Computed values

cubic Sc$_2$NiSe$_4$ in Fd-3m, cubic
functional: PBEsol
remark: not the ground state
net magnetization: 0.21 μ_B/atom

orthorhombic Fe$_2$MnPd$_3$Ni$_2$ in Amm2, orthorhombic
functional: vdW-DF2
remark: not the ground state
net magnetization: 1.58 μ_B/atom

cubic AuInCr$_4$Se$_8$ in F-43m, cubic
functional: PBEsol
net magnetization: 0.85 μ_B/atom

monoclinic NiVAsO$_6$ in Cc, monoclinic
functional: PBE
net magnetization: 0.22 μ_B/atom

ScVI6 in P-31m
functional: PBE+D3(BJ)
net magnetization: 0.25 μ_B/atom

tetragonal CoPd in P4/mmm, tetragonal
functional: PBE
net magnetization: 1.13 μ_B/atom
observed: CoPd (alloy, Fm-3m): saturation moment per atom 1.165 μB (magnetic induction)

NaLiTiCoO4 in Cm
functional: PW91
net magnetization: 0.38 μ_B/atom

tetragonal CsTiICl$_2$ in P4/mmm, tetragonal, uniaxially strained by -2.25% along [100]
functional: PBEsol
net magnetization: 0.40 μ_B/atom

trigonal CuCo$_2$MnGe$_2$ in P-3m1, trigonal
functional: PBEsol
net magnetization: 0.60 μ_B/atom

tetragonal Na$_5$CoSO$_2$ in P4/mmm, tetragonal, ε$_{biax}$ = -0.5% in the (001) plane
functional: PBE+U
net magnetization: 0.22 μ_B/atom

trigonal VSn$_4$S$_9$Se in P3m1, trigonal, (0001)-plane biaxial strain: +2.4%, cell clamped out of plane
functional: LDA
net magnetization: 0.07 μ_B/atom

cubic triiron tetraoxide, +2% axial strain along [001] at fixed cross-section
functional: PBEsol
net magnetization: 0.57 μ_B/atom
observed: unstrained Fe3O4 (magnetite, Fd-3m): saturation moment per atom 0.586 μB (0 K)

orthorhombic MnFeP$_2$ in Pmn2$_1$, orthorhombic
functional: AM05
net magnetization: 0.20 μ_B/atom

monoclinic MnPS$_4$ in C2/m, monoclinic
functional: rVV10
net magnetization: 0.67 μ_B/atom

rhombohedral Ba$_6$Cr$_2$W$_3$O$_{18}$ in R-3m, rhombohedral
functional: r2SCAN
net magnetization: 0.00 μ_B/atom

orthorhombic NaB$_2$VO$_6$ in Pmn2$_1$, orthorhombic
functional: r2SCAN
net magnetization: 0.00 μ_B/atom

tetragonal Ni$_4$MnCu$_3$ in I4/mmm, tetragonal
functional: PBEsol
net magnetization: 0.58 μ_B/atom

monoclinic MnFeGaAs in P2$_1$, monoclinic, ε$_{biax}$ = +2.25% in the (010) plane
functional: LDA
net magnetization: 0.79 μ_B/atom

O3-type sodium thiochromite
functional: B3LYP
net magnetization: 0.75 μ_B/atom

monoclinic KLaCrO$_3$ in C2, monoclinic, ε$_{biax}$ = +0.8% in the (001) plane
functional: PBEsol
net magnetization: 0.00 μ_B/atom

monoclinic Hf$_3$VS$_8$ in P2/m, monoclinic, uniaxially strained by -2% along [010]
functional: PBE+D3(BJ)
net magnetization: 0.08 μ_B/atom

cubic Fe$_7$Co in Im-3m, cubic, ε$_{biax}$ = -2% in the (001) plane
functional: PBEsol
net magnetization: 2.18 μ_B/atom

tetragonal CaMn$_4$O$_9$ in P4/n, tetragonal
functional: PBE+U
net magnetization: 0.86 μ_B/atom

cubic Mg$_3$CuO$_4$ in Pm-3m, cubic, in the Mg$_3$CdO$_4$ lattice
functional: r2SCAN
net magnetization: 0.03 μ_B/atom